DFT results

1. spinel Al<sub>2</sub>CdSe<sub>4</sub>: PET-OMat-S (machine-learned potential) average volume per atom 23.6 Å³ per atom [lab value: Al2CdSe4 (I-4): volume = 25.20 Å³/atom (diffraction)]
2. CrB-type NdGa, +2% biaxial strain in the (010) plane: GGA-PBE average volume per atom 27.5 Å³ per atom [lab value: unstrained NdGa (Cmcm): volume = 26.04 Å³/atom (diffraction)]
3. ordered Li<sub>3</sub>OCl<sub>0.5</sub>Br<sub>0.5</sub> [P4/mmm], +1.2% uniaxial strain along [001]: GGA-PBE average volume per atom 12.3 Å³ per atom
4. Dy6Fe2Al [Immm]: GGA-PBE average volume per atom 24.8 Å³ per atom
5. MnP-type iron(III) phosphide, +2% biaxial strain in the (001) plane: GGA-PBEsol (remark: not the ground state) average volume per atom 11.2 Å³ per atom [lab value: unstrained FeP (Pnma): volume = 11.80 Å³/atom (diffraction)]
6. HfMo<sub>2</sub>N<sub>3</sub> [P6<sub>3</sub>/mmc]: GGA-PBE average volume per atom 10.7 Å³ per atom
7. titanium orthosilicate [C2], +1.5% biaxial strain in the (001) plane: MACE-MPA-0 (machine-learned potential) average volume per atom 20.5 Å³ per atom
8. wurtzite carborundum: GGA-PBEsol average volume per atom 10.4 Å³ per atom [lab value: volume = 10.34 Å³/atom (diffraction)]
9. vacancy-ordered double perovskite rubidium hexachloropalladate(IV): SevenNet-0+D3(BJ) (machine-learned potential) average volume per atom 26.8 Å³ per atom [lab value: volume = 27.69 Å³/atom (diffraction)]
10. ordered Cd<sub>0.8</sub>Hg<sub>0.2</sub>Se [Cm]: vdW-DF-C09 average volume per atom 28.0 Å³ per atom
11. Zr<sub>2</sub>InC MAX phase, -3% biaxial strain in the (0001) plane: MACE-MPA-0 (machine-learned potential) average volume per atom 17.6 Å³ per atom
12. Al<sub>5</sub>NP<sub>4</sub> [Imm2]: GFN1-xTB (tight binding) average volume per atom 19.5 Å³ per atom
13. CdHgZnS<sub>3</sub> [P3m1]: MACE-MPA-0 (machine-learned potential) average volume per atom 24.5 Å³ per atom
14. rock-salt ZrN [Fm-3m]: DFT-LDA average volume per atom 11.6 Å³ per atom [lab value: volume = 11.99 Å³/atom (diffraction)]
15. Sn2SiGeO8 [Pmmm]: GGA-PBEsol average volume per atom 10.5 Å³ per atom
16. LiZrTa [P6<sub>3</sub>/mmc]: r²SCAN average volume per atom 18.1 Å³ per atom
17. Ti<sub>2</sub>TaW<sub>3</sub> [P3m1], +0.8% biaxial strain in the (0001) plane: EAM (force field) average volume per atom 17.1 Å³ per atom
18. cadmium dichloride [R-3m]: r²SCAN+D3(BJ) average volume per atom 24.7 Å³ per atom [lab value: volume = 24.94 Å³/atom (diffraction)]
19. SrFePbBi [I4/mmm]: DFT-LDA (remark: not the ground state) average volume per atom 25.8 Å³ per atom
20. Li<sub>2</sub>Sn<sub>2</sub>C<sub>3</sub> [R3m], +0.8% biaxial strain in the (0001) plane: GGA-PBEsol average volume per atom 14.0 Å³ per atom
21. ordered Ga<sub>0.75</sub>Al<sub>0.25</sub>N [Pm]: GFN1-xTB (tight binding) average volume per atom 12.8 Å³ per atom
22. Nb<sub>3</sub>W<sub>3</sub>C<sub>5</sub> [Cm], +1.6% biaxial strain in the (001) plane: r²SCAN average volume per atom 11.9 Å³ per atom
23. MnPtAs [F-43m]: GGA-PBE average volume per atom 18.3 Å³ per atom
24. MnFeCo<sub>3</sub>Pd<sub>3</sub> [Pmmm]: DFT-LDA average volume per atom 11.9 Å³ per atom
25. ordered Hf<sub>0.6</sub>Zr<sub>0.4</sub>N [R-3m], -1.5% biaxial strain in the (0001) plane: MACE-MPA-0 (machine-learned potential) average volume per atom 11.7 Å³ per atom
26. magnesium metasilicate [Cm], -0.75% biaxial strain in the (100) plane: rigid-ion Morse (force field) average volume per atom 10.1 Å³ per atom [lab value: unstrained MgSiO3 (Pbca): volume = 10.41 Å³/atom (diffraction)]
27. CaLaNi<sub>2</sub>O<sub>6</sub> [Fm-3m]: GGA-PBEsol average volume per atom 10.5 Å³ per atom
28. Fe<sub>2</sub>CoNi [P4/mmm]: EAM (force field) (remark: doubtful: it relaxed to a cell whose proportions differ from the given one's by over 8%) average volume per atom 11.5 Å³ per atom
29. quartz (silicon(IV) oxide) [P3<sub>2</sub>21]: rigid-ion Morse (force field) average volume per atom 12.7 Å³ per atom [lab value: volume = 12.55 Å³/atom (diffraction)]
30. rock-salt lead monotelluride: RPBE average volume per atom 36.6 Å³ per atom [lab value: volume = 33.73 Å³/atom (diffraction)]
31. KH<sub>2</sub>PO<sub>3</sub>Te [Cm], +2.4% uniaxial strain along [010]: PET-MAD-S 1.6 (machine-learned potential) average volume per atom 16.8 Å³ per atom
32. wadsleyite (Mg2SiO4) [Imma], +0.5% uniaxial strain along [001]: PET-OMAD-S (machine-learned potential) average volume per atom 9.7 Å³ per atom [lab value: unstrained Mg2SiO4 (Imma): volume = 9.63 Å³/atom (diffraction)]